Calculated properties

Q: What does MACE-MPA-0 (machine-learned potential) give for rhombohedral BIn₃N₇Sc₃ (No. 160)?
A: The atomic volume is 11.4 Å3/atom.

Task: estimate the DFT (PBEsol) result for tetragonal ClCs₂LiO (No. 123).
Answer: electron effective mass m* 0.39 mₑ

Experiment gives unstrained Nb3Rh (Pm-3n) a band gap of 0 eV (a metal, no gap).
Q: What does DFT (PBEsol) give for cubic Nb₃Rh (No. 223) (-2% (111) biaxial strain)?
A: The calculated electronic band gap is 0.00 eV.

Q: What does hybrid DFT (HSE06) give for tetragonal Fe₇Ga (No. 139) (+3% biaxial (110) strain at constant perpendicular cell length)?
A: The calculated electronic band gap is 0.00 eV.

Task: estimate the DFT (PBEsol) result for tetragonal AlFeGe (No. 129).
Answer: atomic volume 14.0 Å3/atom

Q: What does DFT (PBEsol) give for BaPbWO6 (P312)?
A: The softest optical mode frequency at q = 0 (negative if unstable) is 28.70 cm^-1, the average ε_∞ is 5.073 and the long-wavelength index of refraction (isotropic average) is 2.252.

Task: estimate the DFT-LDA result for cubic AgCaLaPd (No. 216).
Answer: enthalpy of formation -0.50 eV per atom

Task: estimate the DFT (r2SCAN) result for cubic FeGa (No. 221).
Answer: lattice constant a 2.939 Å, ρ_calc 8.210 g/cm3 and nearest-neighbor distance averaged over all atoms 2.546 Å